DFT results

| Compound | Symmetry | System | Method | Remark | Calculated energy gap [eV] | experimental value |
|---|---|---|---|---|---|---|
| MoRhNi | P6₃/mmc | - | HSE06 | - | 0.00 | - |
| Al₃InSi₂O₁₀ | Pnn2 | - | r2SCAN0 | - | 7.10 | - |
| BeSe | P-3m1 | - | TASK | - | 4.29 | BeSe (F-43m): band gap = 4.2 eV |
| MgCdSi₂As₄ | I-4 | ε_[110] = +2.4%, uniaxial | HSE06 | - | 1.73 | - |
| CdZn₃SeTe₃ | Pmm2 | - | B1WC | - | 1.79 | - |
| Ta₂PdAuAl₂ | C2/m | - | HSE06 | - | 0.00 | - |
| RuPt | P4/mmm | [100], [001] shear strain component = +4.5% | HSE06 | - | 0.00 | - |
| fluorite-type germanium(IV) oxide | - | - | HISS | - | 2.16 | GeO2 (rutile, P42/mnm): band gap = 4.68 eV (10 K, optical absorption) |
| MgZn₅O₆ | P-3m1 | - | mBEEF | doubtful: the cell isn't fully relaxed | 1.94 | - |
| ZnIn₂SnO₆ | R3 | ε = +2.4% along [0001], all other strain components zero | r2SCAN | - | 1.80 | - |
| CdHgZn₄Se₂Te₄ | P2 | - | HISS | - | 1.03 | - |
| GaAl₄P₃As₂ | R3m | - | MN12-SX | - | 1.79 | - |
| AcBr₂I | Cmcm | - | HSE06 | - | 3.80 | - |
| Cs2TeBr3Cl3 | Cm | - | HSE12 | - | 3.25 | - |
| rock salt lead monosulfide | - | ε_biax = -2% in the (111) plane | r2SCAN0 | - | 1.26 | unstrained PbS (Fm-3m): band gap = 0.41 eV (bulk) |
| SnSi₂Ge₃ | Cm | ε_biax = +1% in the (001) plane | PBEsol | doubtful: the gap is so narrow that the bands may be crossed or inverted | 0.07 | - |
| K₃RbCdAs₂ | R3m | - | HSE06 | - | 1.18 | - |
| CsRbH₂S₂ | Pm | ε_biax = +1.5% in the (100) plane | LAK | - | 3.43 | - |
| wolframite-type GaTaO4 | P2/c | - | HSE06 | - | 5.20 | band gap = 4.61 eV (powder, diffuse reflectance) |
| Al2Sn2Se3S | Fmm2 | -3% uniaxial strain along [010] | HISS | - | 0.00 | - |
| HfPtNiCu | Pmmm | - | HSE06 | - | 0.00 | - |
| Mg₂GeO₄ (magnesium orthogermanate) | I-42m | - | evGW0@r2SCAN | - | 6.70 | Mg2GeO4 (spinel, Fd-3m): optical gap = 5.1 eV (film, spectroscopic ellipsometry) |
| GeSe2 | P-3m1 | - | HSE06 | doubtful: it relaxed to a cell whose proportions differ from the given one's by over 8% | 0.49 | GeSe2 (amorphous): optical gap = 2.1 eV (298 K) |
| CaPbCdO₂Cl₂ | Cm | - | PBEsol | - | 2.88 | - |
| Cd3PBrI2 | Pm | +1.5% uniaxial strain along [010] | HSE06 | - | 2.14 | - |
| TiAuSi₂ | P4/mmm | constrained to the TiAuAl₂ lattice | HSE06 | - | 0.00 | - |
| HfSeH₂ | R3m | - | PBEsol | doubtful: two programs disagree under PBEsol | 0.32 | - |
| MgZn₅Se₄Te₂ | P31m | - | B3PW91 | - | 2.62 | - |
| Ti₂CuPdAl₂ | C2/m | - | HSE06 | - | 0.00 | - |
| MgGe₃O₄ | I4mm | - | revM11 | - | 7.36 | - |
| In2GaP2Sb | I-4m2 | at 0.5 GPa | evGW0@r2SCAN | - | 0.89 | - |
| InAlB₂P₄ | Pmm2 | at 7.5 gigapascals | GW (G₀W₀@HSE06) | - | 0.93 | - |